Calculated properties

Formula  Symmetry  Case  Functional  Mean atomic volume [Å3/atom]  experiment
YRh6Ge4  P-6m2, #187  -  r²SCAN  15  -
Ba2Mn3Sb2O2  I4/mmm, #139  -  r²SCAN  22  -
Tl5Ca2Cd6Te5F11  P-4m2, #115  non-spin-polarized  r2SCAN+rVV10  23  -
In3ClF2  P213, #198  -  r2SCAN+rVV10  23  -
silica (SiO2)  Pna21, #33  -  r²SCAN  15  SiO2 (P3121): volume 12.58 Å³/atom (diffraction)
CdGeN2  Pna21  -  r²SCAN  13  -
Tl2Ga4O9  P63/mcm, #193  -  r2SCAN+rVV10  11  -
TaNiB  Pnma, #62  -  r²SCAN  11  -
Ni9Ge2Si  P4/mmm, #123  -  r²SCAN  11  -
TaN  P-62m  -  r²SCAN  11  volume 11.34 Å³/atom (diffraction)
PrNi4Ga  Cmmm, #65  -  r²SCAN  14  -
LuTc2GeC  Cmcm, #63  -  r²SCAN  15  -
DyNi2Si2  I4/mmm, #139  -  r²SCAN  15  -
Hf2Ta2C3  R-3m  -  r²SCAN  13  -
Ti2SiC  R-3m, #166  -  r²SCAN  13  -
Ba5Sb3Br  P63/mcm, #193  -  r2SCAN+rVV10  39  -